DFT results

| Formula | Space group | System | Method | Remark | Result | experiment |
|---|---|---|---|---|---|---|
| CoIr3Sb4Te4 | R3, #146 | (0001) in-plane biaxial strain of +2.4%, no out-of-plane cell relaxation | HSE03 | - | calculated lowest direct band-gap energy E_dir 1.234 eV | - |
| delta-AuSn | P63/mmc | -0.5% uniaxial strain along [11-20] | DFT-r2SCAN | doubtful: the k-mesh, or the interpolation on it, may be too coarse | lowest optical-branch frequency at the BZ center (negative for an imaginary mode) 48.89 cm^-1; electron-phonon coupling parameter 0.540; electron mean free path at room temperature 9.776 nm | - |
| Ta2Se3 | P21/m, #11 | -2.4% isotropic strain within the (100) plane | MACE-MPA-0 (machine-learned potential) | without LO-TO splitting | ω_max(Γ) 243 cm^-1 | - |
| L10 CoPt | P4/mmm, #123 | - | r²SCAN+SOC | - | D(E) averaged from about 0.2 eV below to about 0.2 eV above EF 0.790 states/eV per atom; highest spin magnetic moment among all atomic sites 2.136 Bohr magnetons; maximum absolute local orbital moment 0.103 Bohr magnetons | ordered moment 1.7 μB (for Co, on a powder) |
| Ag3Au | P63/mmc | - | PET-OMAD-S (machine-learned potential) | - | maximum zone-centre phonon frequency ω_max of the modelled cell 169.9 cm^-1; ΔE_mix vs. P63/mmc Au and P63/mmc Ag -38.35 meV atom⁻¹ | - |
| AgHg2BS4 | I-4, #82 | - | DFT-PBEsol | - | single-crystal elastic constant C33 95.72 GPa; single-crystal elastic constant C44 27.52 GPa; VRH Poisson's ratio 0.366; longitudinal wave speed cL in a polycrystal 3.991 km/s; transverse elastic wave velocity in the polycrystal 1.834 km/s; Debye temperature from elastic constants 225.8 K | - |
| LiGa2Ge | P4/mmm | - | MS-B86bl | doubtful | mean Fermi speed 12.94 10⁵ m/s | - |
| SrAg5 | F-43m | at 2 GPa | DFT-HSE06 | doubtful | D(E) averaged from about 0.2 eV below to about 0.2 eV above EF 0.403 states/eV per atom | - |
| Mg2La2Ag3AuGa2 | C2 | - | SevenNet-0 (machine-learned potential) | - | volume 23 Å3/atom | - |
| KGaPH | P3m1, #156 | - | RPA@r²SCAN | - | formation energy per atom -0.5 eV atom⁻¹ | - |
| BaCdW2O8 | I-4m2 | - | r²SCAN+rVV10 | - | formation energy per atom -2.3 eV atom⁻¹ | - |
| SrCaN4 | C2, #5 | -1% [010] uniaxial strain | DFT-r2SCAN | - | distance from Ca to its farthest first-shell neighbor 2.764 Å; mean lateral strain ε_lat 0.351 % | - |